compound	space group	system	method	computed E$_{gap}$ [eV]	experimental value
K2ZnZrSe4	F-43m	-	GGA-PBE	1.28	-
orthorhombic WMoO$_6$	Pmm2, #25	+1.5% isotropic strain within the (010) plane	HSE	1.19	-
orthorhombic GeVCSn	Pmm2, #25	-	LAK	0.00	-
rhombohedral ScInO$_3$	R3c, #161	in the unit cell of ScBiO$_3$	HSE03	3.13	-
MgGeO3	R32	-	SCAN	3.60	MgGeO3 (Pbca): optical gap 5.68 eV (polycrystal, 295 K, diffuse reflectance)
copper(II) fluoride	-	2D form, in-plane strain: +1.2%, biaxial	RPBE+D3	0.77	-
orthorhombic chromium(II) orthosilicate	Fddd, #70	-	GGA-PBE	1.67	-
Ge2Si	P3m1	-	HSE	1.09	-